DFT results

Ca2Si3O8 (C2/m), +0.5% biaxial strain in the (001) plane; GLLB-SC; calculated smallest direct gap: 8.483 eV
PbHgSeTe (No. 99); PET-OMat-S (machine-learned potential) (remark: without LO-TO splitting); highest zone-center phonon frequency: 143 cm⁻¹
Pb4SSeTe2 (No. 139); r²SCAN; mean electron effective mass: 0.19 electron masses
Cs4Au2PBi (No. 38); HSE06; lattice constant a: 7.216 Å; lattice constant b: 11.50 Å; lattice constant c: 7.842 Å; density: 5.949 g/cm³; mean distance to the nearest neighbour: 3.087 Å
SiSe2 (No. 164); rVV10; volume: 22.3 Å³ per atom [experimental value: SiSe2 (Ibam): volume 28.25 Å³/atom (diffraction)]
In4Al2P3As3 (No. 156); r²SCAN; hole mass (harmonic mean over directions): 0.216 m_e; median energy of the optical transitions: 4.432 eV
Sr4Zr3O10 (No. 139), +1% [110] uniaxial strain; r²SCAN; calculated band gap: 3.75 eV
SnSe, nanosheet, in-plane strain: +6%, biaxial; PBEsol; calculated band gap: 1.19 eV
MgCd2Zn3Te6 (No. 8), (010) plane strained biaxially by -2.25%; r²SCANh; calculated smallest direct gap: 1.925 eV
Cs3AsS4 (No. 217); PET-MAD-S 1.6 (machine-learned potential) (remark: without LO-TO splitting); highest zone-center phonon frequency: 371 cm⁻¹
Nb2WTa5 (No. 44); MACE-MPA-0 (machine-learned potential); formation energy: -0.02 eV per atom
AlB2-type CrB2; LDA (remark: doubtful); volume: 7.2 Å³ per atom [experimental value: volume 7.82 Å³/atom (diffraction)]
Ta2W3Mo2 (No. 166), (0001) plane strained biaxially by -2%; PET-MAD-S 1.6 (machine-learned potential); volume: 16.0 Å³ per atom
InGa4P3Sb2 (Imm2), +1.6% uniaxial strain along [001]; r²SCAN; volume: 24.7 Å³ per atom
Sn3FeNi12 (P4/mmm); MACE-MPA-0 (machine-learned potential); formation energy: -0.15 eV per atom
LuFeGe2 (No. 63), lattice fixed to that of YFeGe2; PBEsol; mean distance to the nearest neighbour: 2.463 Å; mean distance from the Lu site to its 15 nearest neighbours: 3.148 Å